Simulation summary

compound; symmetry; method; mean atomic volume [Å³ per atom]; observed
Pd3Ga; I4/mmm; PBE; 15.1; -
NaAl(SO4)2 (sodium aluminum sulfate); No. 12; HSE06; 12.0; -
CuYBaS3; No. 63; r²SCAN; 23.2; -
ULiSbO6; No. 146; r²SCAN; 12.7; -
LiCl; P42/mnm; r²SCAN; 21.3; LiCl (Fm-3m): volume = 17.00 Å³/atom (diffraction)
ReAgS4; No. 23; r2SCAN+rVV10; 24.4; -
BiAcLaI5; No. 12; r2SCAN+rVV10; 39.9; -
Sn2BaLi2N4; No. 12; r²SCAN; 13.6; -
CsTaF6 (cesium hexafluorotantalate); No. 148; r²SCAN; 18.2; -
ZrTe3I2O18; No. 147; r²SCAN; 11.9; -
SrLaBiCl2; P3m1; r²SCAN; 32.2; -
VTiF6; No. 149; HSE06; 12.7; -
AlSrLiAs2; No. 119; r²SCAN; 21.6; -
Mn4ZrSc; No. 164; r²SCAN; 16.8; -
TiCrO4; No. 109; r2SCAN+U; 10.0; -
Fe2Al5; C2/m; r²SCAN; 14.4; -